Computed values

ordered HfSn0.5Si0.5O4 [I-4m2] (+1% equibiaxial strain in (001)) was studied in LDA, where its calculated band gap equals 3.40 eV.
Within SevenNet-0 (machine-learned potential), Ge6SiC5 [Cm] (remark: doubtful: it relaxed to a cell whose proportions differ from the given one's by over 8%) is found to have a lowest optical phonon at the zone centre (negative if imaginary) of 78.59 cm⁻¹.
Within MACE-MPA-0 (machine-learned potential), Ga2Al2AsSb3 [Pm] is found to have an elastic Debye temperature of 261.0 K.
Sn4Se3S5 [Cm] was studied in PBE0@PBE, where its calculated smallest direct gap equals 2.369 eV. In experiments on SnS1.25Se0.75 (alloy, P-3m1), the optical gap is 1.71 eV (300 K, piezoreflectance).